Computed values

Task: estimate the HSE06 result for Li5AgAs2 in Pm.
Answer: volume 15.0 Å³/atom

Task: estimate the r2SCAN result for TlSrPOS3 in Pnma.
Answer: volume 26.5 Å³/atom

Q: What does r2SCAN+rVV10 give for K2HfCl6 in I4/m?
A: The volume is 26.9 Å³/atom.

Q: What does r2SCAN give for Pb2TiO4 in I4/mmm?
A: The volume is 14.0 Å³/atom.

Q: What does r2SCAN give for PrYO2Te in P4/nmm?
A: The volume is 20.6 Å³/atom.

Task: estimate the r2SCAN+rVV10 result for tetragonal Ge1 Rh1 Sr1 in P4/nmm.
Answer: volume 24.6 Å³/atom

Q: What does PBEsol give for Au4HgTl2 in R-3m?
A: The volume is 21.5 Å³/atom.

Q: What does r2SCAN give for orthorhombic Ga1 K1 O2 in Pna21?
A: The volume is 15.3 Å³/atom.
In the lab, Ga1 K1 O2 (Pbca) shows a volume of 15.07 Å³/atom (diffraction).

Task: estimate the r2SCAN+rVV10 result for Ba(N3)Cl in P21/m.
Answer: volume 18.9 Å³/atom

Task: estimate the optB86b-vdW result for orthorhombic Br1 S1 Sb1 in Pnma.
Answer: volume 26.6 Å³/atom
When Br1 S1 Sb1 (Pnma) is measured, the volume is 26.01 Å³/atom (diffraction).

Task: estimate the r2SCAN result for RaAu2 in P6/mmm.
Answer: volume 30.1 Å³/atom

Task: estimate the r2SCAN result for rhombohedral Bi2 S4 Sr1 in R-3m.
Answer: volume 27.4 Å³/atom

Task: estimate the r2SCAN+rVV10 result for monoclinic As3 S6 Sb1 in Pc.
Answer: volume 24.3 Å³/atom

Task: estimate the r2SCAN result for orthorhombic F1 Mg1 O5 P1 Ti1 in P212121.
Answer: volume 10.7 Å³/atom

Q: What does r2SCAN give for tetragonal Be1 Pt1 Si1 in P4/nmm?
A: The volume is 14.3 Å³/atom.

Task: estimate the PBEsol result for tetragonal O6 Pb3 Ti1 in P4bm.
Answer: volume 14.8 Å³/atom